First-principles data

Within r2SCAN+rVV10, cubic Ge4Re3Te3 (Im-3m) is found to have a bulk elastic modulus of 145 GPa. Within r²SCAN, the (115) facet of monoclinic Pt6Si5 (P21/m) is found to have a work function Φ of 5.02 eV. trigonal Zn2LiKAs2 (P-3m1) was studied in HSE06, where its computed smallest valence-to-conduction band separation at the same k-point equals 1.19 eV. tetragonal bismuth monoselenide (BiSe) (I4/mmm) was studied in rev-vdW-DF2, where its ΔHf equals -0.22 eV atom⁻¹. In the lab, BiSe (P-3m1) shows a formation enthalpy of -46.1 kJ/mol (298.15 K). Within r²SCAN, tetragonal Ir2VTaSi2 (P-4m2) is found to have a calculated density of 11.33 g/cm³, an energy above the convex hull of competing phases of 69 meV per atom and a cohesive energy of 6.81 eV atom⁻¹. Within r2SCAN+U, tetragonal Fe2YbF6 (P42/mnm) is found to have a V/N of 13.7 Å3/atom. Within r2SCAN+rVV10, the (0001) facet of hexagonal thallium(I) sulfide (Tl2S) (P63/mmc) is found to have an ionization potential of 4.51 eV. Within r2SCAN+rVV10, trigonal WTe3O9 (P-3) is found to have a V/N of 14.4 Å3/atom. monoclinic Cu3O4 (P21/c) was studied in r2SCAN+U, where its largest site-resolved magnetic moment equals 0.60 μB and its saturation magnetization equals 0.00 T. tetragonal Bi3SrBa6F8 (P4/mmm) was studied in r2SCAN+rVV10, where its 633 nm reflectivity contrast between light polarizations equals 56 points, its mean imaginary relative permittivity ε″ due to interband transitions in the 800–2500 nm range equals 0.0, its average 700–1350 nm optical absorption per particle volume for a small spherical nanoparticle in water equals 37.5 μm² per μm³ and its average 400–700 nm optical absorption per particle volume for a small spherical nanoparticle in water equals 3.2 μm² per μm³. tetragonal W2TaGeSi5 (P4/nmm) was studied in r²SCAN, where its total magnetic moment per atom equals 0.00 μB/atom. Within Boltzmann equation in PET-MAD, on a structure that the potential relaxed and DFT didn't, rhombohedral ScZn2KO4 (R-3m) (temperature: 300) is found to have a relative weight of the Wigner coherence term in κ_lat at 300 K (BTE with an ML interatomic potential) of 2.09 %, a proportion of heat-carrying phonon scattering due to 4-phonon interactions at 300 K (Peierls-Boltzmann equation, machine-learning force field) of 7.3 %, a κ-weighted median phonon MFP (MLIP, BTE, 300 K) of 26.9 nm, a phonon thermal conductivity along a at 300 K from the BTE with MLIP force constants of 17.39 W/m·K, a BTE-calculated LTC along the b axis at 300 K using a machine-learning force field (MLFF) of 17.39 W/m·K and a lattice thermal conductivity along the c axis at 300 K (BTE, MLIP) of 5.33 W/m·K. Within HSE06+D3, tetragonal gallium selenide (GaSe) (I4/mcm) is found to have a V/N of 23.4 Å3/atom. When GaSe (P63/mmc) is measured, the volume is 24.13 Å³/atom (diffraction). The (111) facet of monoclinic NbIrRbO6 (P2) was studied in r²SCAN (remark: perhaps lowered by a distortion), where its surface energy per unit area equals 0.70 J/m2. Within r²SCAN, the (100) facet of orthorhombic Be2MgO3 (Imm2) is found to have an ionization potential of 6.17 eV. Within r²SCAN, the (112) facet of tetragonal Al8CaBa (P4/mmm) is found to have a surface energy per unit area of 0.75 J/m2. hexagonal TiBeLa3S7 (P63) was studied in HSE06, where its computed bandgap energy equals 1.63 eV. B1 calcium polonide (temperature: 300, bands: hse06, carriers: electrons, doping: 19) was studied in phonons at Γ and the response to a field (r2SCAN+rVV10), where its static dielectric constant used in AMSET equals 12.3 and its effective polar optical phonon energy ħω_po equals 25 meV. K3BaYZrSb4 (P1) was studied in r²SCAN, where its computed Kane energy at the minimum direct band gap equals 0.08 eV. Within HSE06, trigonal HfCeSbO6 (P312) is found to have a V/N of 14.2 Å3/atom. Within r²SCAN, the (331) surface of zinc-blende CdSe (F-43m) (remark: may be polar) is found to have a surface energy per unit area of 0.53 J/m2. rhombohedral TcZr8 (R-3) (spin-orbit: if heavy) was studied in r2SCAN with the coupling to phonons, where its Sommerfeld constant from r2SCAN with any spin-orbit coupling correction included equals 66.62 mJ/(mol K²). Within r²SCAN, monoclinic Zn8Si18O47B2 (C2) (gap: HSE06, wavelength: 355, thickness: 500) is found to have a computed Kane energy at the minimum direct band gap of 0.95 eV. Within a learned potential, Reuss's bound at 300 K, on a structure that the potential relaxed and DFT didn't, HfSi2 (P6222) is found to have a KR (300 K, MLIP) of 141.5 GPa. The (10-10) surface of Cs2Rb3KTa2O8 (R3) was studied in r²SCAN, where its surface energy per unit area equals 0.24 J/m2. The (010) surface of CuB6Se2 (Aea2) was studied in r²SCAN, where its ionization potential equals 4.42 eV. triclinic Ca2Ge3F15 (P1) was studied in HSE06, where its computed bandgap energy equals 6.71 eV. Within r²SCAN, Zr2InC (R-3m) (spin-orbit: if heavy) is found to have a r2SCAN electron-phonon resistivity at 300 K in the lowest-resistivity direction, including any SOC correction of 11.74 μΩ·cm, a resistivity along the most resistive direction divided by that along the least resistive (r²SCAN, any spin-orbit correction included) of 3.96, a ρph(77 K) from Ziman's formula (r2SCAN, with any SOC correction) of 2.11 μΩ·cm, a relative increase in electron-phonon resistivity with temperature at 300 K in r²SCAN (spin-orbit correction included, if any) of 0.397 % per K, an electron Drude lifetime τD at T = 300 K from r2SCAN, with spin–orbit correction if any of 19.5 fs and an intraband plasma energy at the r2SCAN level of 4.01 eV. The (150) surface of YCuGaSi (Cmcm) was studied in r²SCAN, where its work function Φ equals 4.15 eV. Within r²SCAN, tetragonal Ga3Ir (P42/mnm) is found to have a total magnetic moment per atom of 0.00 μB/atom. Within r²SCAN, the (01-12) facet of trigonal Al4Li5 (P-3m1) is found to have a surface energy per unit area of 0.88 J/m2. Within PBEsol, ScCuGa4 (I4/mmm) is found to have a shear elastic modulus of 49 GPa and an E of 124 GPa.